Formula	Space group	System	experiment	Theory	Result
Sr2PdIn3	Cm	temperature: 800	-	PET-MAD, by classical dynamics at 300 K	coefficient of linear thermal expansion (CLTE) at 300 K from MD simulations using a universal machine-learning potential 20.9 10⁻⁶/K
tetragonal In4Mg2Ti	I4/mmm	-	-	isotropic Eliashberg theory in PBEsol	superconducting Tc within the isotropic approximation to Eliashberg theory 0.0 K
monoclinic Cd2HgSe3	Cc	-	-	AMSET without the carriers' screening of phonons (r²SCAN's bands fitted to HSE06's, with spin-orbit coupling)	Fröhlich scattering fraction for electrons in the impurity-free crystal at 600 K 97 %; AMSET n-type PF_best/PF_worst at 600 K and the optimal doping for the best axis 1.0; AMSET power factor at 600 K and optimal electron doping along the most favourable axis 3.4 μW/(cm K²); σ (AMSET, ne = 10¹⁹ cm⁻³, T = 600 K) 276 S/cm; μe (n = 10¹⁹ cm⁻³, 600 K, AMSET) 173 cm2/V·s
pyrite-type F2Mg	-	(201) face	-	r2SCAN	specific surface energy 0.85 J m-2
Sc3In2Te6	C2/m	-	-	G₀W₀@r²SCAN	inelastic lifetime τ of 2 eV electrons in the G0W0 approximation 8.2 fs; inelastic mean free path (IMFP) of 2 eV electrons from G₀W₀ 1.3 nm; inelastic mean free path (IMFP) of 5 eV electrons from G₀W₀ 0.8 nm; G0W0 hole lifetime at 2 eV 6.0 fs; hot-hole inelastic mean free path λh at 2 eV from one-shot GW 1.2 nm
rhombohedral AlSiTe	R-3m	-	-	ensemble Monte Carlo (on r²SCAN's valleys corrected by HSE06)	μe along the field (Monte Carlo) 39 cm2/V·s; ensemble-averaged electron energy at a field strength of 20 kV/cm 0.040 eV; average electron velocity over the first 50 nm at 20 kV/cm 0.07 10⁷ cm/s; electron drift velocity under an applied field of 20 kV/cm 0.0735 10⁷ cm/s
orthorhombic InNaTe2	Ibam	-	-	HSE06	theoretical minimum vertical gap between the valence and conduction bands 1.72 eV; mass density 5.08 g/cm3
orthorhombic NSiTi3	Cmcm	(130) face	-	r2SCAN	workfunction 4.05 eV
orthorhombic Bi2GeO5	Cmc21	(310) face	-	r²SCAN+rVV10	specific surface energy 0.91 J m-2
monoclinic Bi3S6Sb	P21/m	-	-	HSE06	theoretical VBM–CBM gap 1.53 eV
monoclinic CaO6Sr5	C2/m	-	-	r2SCAN	r2SCAN Boltzmann-transport lattice thermal conductivity κl along the best-conducting direction at 300 K 7.05 W m⁻¹ K⁻¹
tetragonal BeCd3Se4	I-42m	-	-	HSE06	theoretical VBM–CBM gap 2.02 eV
tetragonal AuHf	P4/mmm	(201) face	-	r2SCAN	specific surface energy 1.72 J m-2
tetragonal ordered Al2CSe0.5S0.5	I-4	-	-	r²SCAN with the gap of HSE06, with independent particles	film extinction coefficient at 193 nm 2.39; film refractive index at 193 nm 2.92
trigonal Cr2Se3	P-31c	-	-	r2SCAN	G-modulus 42 GPa; Young's modulus E 103 GPa
orthorhombic Ag2CrO4	Pnma	-	volume 13.99 Å³/atom (diffraction)	HSE06	atomic volume 14.5 Å³ per atom
triclinic Fe9O10	P-1	-	-	r²SCAN+U, at 300 K with vibrations	r2SCAN+U volume at 300 K including vibrational effects 10.57 Å³ per atom
tetragonal Ba6Ga2O10	I4/m	temperature: 300	-	r2SCAN	r2SCAN Boltzmann-transport lattice thermal conductivity κl along the best-conducting direction at 300 K 1.54 W m⁻¹ K⁻¹; lattice contribution to the thermal conductivity at 300 K (directional average, single isotope per element, r2SCAN + BTE) 1.53 W m⁻¹ K⁻¹; four-phonon contribution to the total scattering rate of heat-carrying phonons at 300 K (BTE, r2SCAN) 13.3 %; cutoff MFP giving half of the total lattice thermal conductivity at 300 K by the BTE with the r2SCAN meta-GGA 6.8 nm; phononic thermal conductivity κph parallel to the crystallographic a axis at 300 K from the BTE at the r2SCAN level 1.52 W m⁻¹ K⁻¹; lattice thermal cond. κ_latt ∥ b (T = 300 K, r2SCAN, Boltzmann eq.) 1.52 W m⁻¹ K⁻¹
orthorhombic B3TiW	Cmcm	-	-	r2SCAN	G-modulus 247 GPa; Young's modulus E 584 GPa
chalcopyrite AgAlTe2	-	temperature: 300	-	r2SCAN	c-axis κ_lat at 300 K from first-principles Boltzmann transport (r²SCAN) 1.59 W m⁻¹ K⁻¹
spinel CdFe2O4	Fd-3m	-	-	Boltzmann equation in r²SCAN+U	mean relative phonon linewidth at 300 K (r2SCAN+U) 2.4 %
monoclinic PbS2Sn	P21/m	-	PbS2Sn (teallite, Pnma): density 6.36 g/cm³ (measured on mineral)	r²SCAN+rVV10	mass density 6.39 g/cm3; formation energy with respect to competing phases 15 meV atom⁻¹; atomisation energy per atom 3.76 eV/atom
tetragonal AsIn4Se3	I4/mmm	-	-	r2SCAN	ρ(300 K) for 8 nm × 8 nm wire (r2SCAN, SOC-corrected where applicable) 35.8 μΩ·cm; τ_Drude(300 K) 4.96 fs; phonon-limited resistivity at 77 K from the Ziman formula (r2SCAN, including any spin-orbit correction) 5.17 μΩ·cm; ħω_p (r²SCAN) 6.20 eV; (1/ρ)(dρ/dT) of the phonon-limited resistivity at 300 K in r2SCAN with any SOC correction 0.345 % per K; resistivity anisotropy ρ_max/ρ_min (r2SCAN, with any spin-orbit correction) 1.15
orthorhombic Sb3Sc4Se	Cmmm	-	-	r²SCAN, intrinsic part, bands filled at 300 K	unconventional spin Hall conductivity (r²SCAN, spin polarisation along the spin flow) 5 ħ/e S/cm; σSH (r2SCAN) -20 ħ/e S/cm